First-principles data

(010) monoclinic Y2IrNi surface [P2_1/m], thickness t = 4.1 Å by HSE (remark: doubtful) => mean density of states in a window of roughly ±0.2 eV centred on E_F 0.654 states/eV per atom
(001) tetragonal Ca4Mg surface [P-42_1c], thickness t = 11.5 Å by LDA (remark: doubtful: it includes the strain energy of another functional's geometry) => surface energy per unit area 0.63 J/m2
triclinic Mg4Hf2Ti2P3N5 [P1] by HSE => theoretical band-gap energy 0.73 eV
KGeTe3 [P-1], (001) surface, 6.5 Å film by HSE => theoretical smallest direct gap 0.733 eV
HfAgZn [I4mm] by HSE03 => mean density of states in a window of roughly ±0.2 eV centred on E_F 0.623 states/eV per atom, ⟨v_F⟩ 5.515 10⁵ m/s
tetragonal ZrAl2Si [I4/mmm] by GGA-PBEsol => mean density of states in a window of roughly ±0.4 eV centred on E_F 0.367 states/eV per atom
Pb2SeTe [P4/nmm], (110) surface, 9.4 Å film by HSE => average nearest-neighbor distance ⟨d_NN⟩ 3.009 Å, slab thickness d between the centres of the outermost atoms 6.457 Å, minimum nearest-neighbour distance 2.929 Å
Mn3Fe [I4/mmm], (100) surface, 3.5 Å film by HSE => magnetic moment per atom 3.78 Bohr magnetons per atom
tetragonal ordered CuIn2.5Ga0.5P2S2 [I-42m] by r²SCAN => theoretical band-gap energy 0.44 eV
tetragonal Ca2MgPt4Al3 [P-4m2] by r²SCAN => mean density of states in a window of roughly ±0.4 eV centred on E_F 0.415 states/eV per atom
tetragonal Pd6AgSb [P4/mmm], Cd_{Ag} defect, sublattice concentration 1/4 by PET-OMat-S (machine-learned potential) => substitution energy -0.89 eV
Fe13CoIr2 [P4/mmm] by GGA-PBEsol => magnetic moment per atom 2.19 Bohr magnetons per atom
orthorhombic Ga5NP4 [Imm2] by r²SCAN => hole conductivity effective mass (directional harmonic mean) 0.340 m_0
Hf2ZrN [Cmmm], (100) surface, 7.2 Å film by HSE => theoretical band-gap energy 0.00 eV
tetragonal Si2C [I-4m2] by r²SCAN => lattice parameter a 3.300 Å, c-axis length 14.37 Å
tetragonal ordered ScHf0.5Zr2Ti0.5 [P4/mmm], neutral He_{i} defect, 32-site supercell by r2SCAN+D3(BJ) => mean density of states in a window of roughly ±0.4 eV centred on E_F 1.302 states/eV per atom
MnGaAl2 [I4/mmm] by GGA-PBEsol => mean density of states in a window of roughly ±0.2 eV centred on E_F 0.363 states/eV per atom, ⟨v_F⟩ 3.829 10⁵ m/s, spin polarisation of the electronic states near the Fermi level 34.99 %, highest spin magnetic moment among all atomic sites 1.915 Bohr magnetons
triclinic ordered PtSe0.5STe0.5 [P1] by rVV10 => mean atomic volume 21.3 Å3/atom
CaCu2Al2 [I4/mmm], (100) surface, 8.3 Å film by GGA-PBEsol (remark: doubtful) => mean density of states in a window of roughly ±0.2 eV centred on E_F 0.532 states/eV per atom
triclinic GeBiTe3 [P-1], neutral F_{i} defect, 30-atom cell, μ_i = μ_i(pure element) by LDA (remark: doubtful: it includes the strain energy of another functional's geometry) => formation energy -3.04 eV
monoclinic ordered In0.5Ga0.5P0.25As0.75 [Pm], neutral V_{In} defect (next to 3 As and 1 P), 32-site supercell by HSE => theoretical largest spacing between adjacent energy levels near the Fermi level 0.468 eV, theoretical energy gap between occupied and unoccupied states 0.000 eV
tetragonal CeOBiS2 [P4/nmm] by MACE-MPA-0 (machine-learned potential) => mean atomic volume 22.0 Å3/atom
monoclinic ordered Ga0.25Al0.75Sb [Cc], Mg_{Al} defect (site 1 of 3), sublattice concentration 1/12 by r²SCAN => lattice parameter a 8.734 Å, lattice constant b 17.52 Å, c-axis length 7.564 Å, average distance from the dopant site to its 4 nearest neighbors 2.765 Å, lattice volume change on a per-atom basis 0.790 %
tetragonal La2RuZn4 [P4/nmm] by r²SCAN => lattice parameter a 7.153 Å, c-axis length 5.447 Å, density 7.630 g/cm3, average nearest-neighbor distance ⟨d_NN⟩ 2.644 Å, minimum nearest-neighbour distance 2.476 Å
(010) orthorhombic Zr5CN4 surface [Immm], thickness t = 9.1 Å by AM05 => theoretical band-gap energy 0.00 eV
triclinic ordered Cs1.75K0.25CdPb [P1], dopants on mutually distant sites by GGA-PBEsol => E_int of the pair (< 0 for attraction) -0.006 eV
(100) η-UO3 surface, thickness t = 10.4 Å by HSE => theoretical smallest direct gap 3.683 eV; vs experiment: bulk UO3 (P21): band gap 2.17 eV (experimental value quoted from Idriss)
trigonal ordered Rb0.5K2.5P [P3m1] by HISS => theoretical smallest direct gap 1.102 eV
hexagonal NbCu2 [P6/mmm] by r2SCAN+D3(BJ)-ATM => mean density of states in a window of roughly ±0.2 eV centred on E_F 0.275 states/eV per atom, ⟨v_F⟩ 5.826 10⁵ m/s
monoclinic La3PtCu [C2/m] by r2SCAN+D3(BJ)-ATM => mean atomic volume 27.7 Å3/atom
tetragonal WNi4 [I4/m] by r²SCAN => mean atomic volume 11.4 Å3/atom; vs experiment: volume 11.67 Å³/atom (diffraction)
MgZn4Te5 [I-4m2], Se substituting for Te (site 1 of 3), 1 in 25 by GGA-PBEsol => theoretical largest spacing between adjacent energy levels near the Fermi level 1.336 eV, theoretical energy gap between occupied and unoccupied states 1.336 eV